Within optB88-vdW, trigonal ordered In0.5Ga0.5Se (space group P-3m1) (remark: doubtful: the result may have an error that comes from the set-up or the analysis; without LO-TO splitting) is found to have an ω_max(Γ) of 239 cm⁻¹.
Within SevenNet-0 (machine-learned potential), corundum-type In2O3 (space group R-3c) (+0.5% biaxial strain in the (10-10) plane) is found to have an energy relative to the unstrained structure of 0.408 meV atom⁻¹ and a mean biaxial stress (tension positive) of 0.984 GPa.
L12 LaPb3 (space group Pm-3m) was studied in PBE+D3, where its V/N equals 29.6 Å^3/atom. Measurements on it find a volume of 29.52 Å³/atom (diffraction).
rhombohedral SrMgSeTe (space group R3m) was studied in GW (G0W0@PBE), where its computed band-gap energy equals 2.82 eV.
A two-dimensional crystal of PbBi2Te4 was studied in DFT-PBEsol, where its computed band-gap energy equals 0.98 eV.
monoclinic ordered GaTe0.25Se0.75 (space group P2/m) ((001) in-plane biaxial strain of +1.5%) was studied in PBE+D3(BJ), where its energy relative to the unstrained structure equals 3.273 meV atom⁻¹ and its mean biaxial stress (tension positive) equals 1.429 GPa.
hexagonal CsTiCl3 (space group P6_3/mmc) ((0001) in-plane biaxial strain of -1.5%) was studied in PET-OMat-S (machine-learned potential), where its energy relative to the unstrained structure equals 0.952 meV atom⁻¹ and its mean biaxial stress (tension positive) equals -0.388 GPa.
Within PW91, monoclinic TaWTi6C8 (space group P2/m) (-2.25% axial strain in the [010] direction) is found to have a computed band-gap energy of 0.00 eV.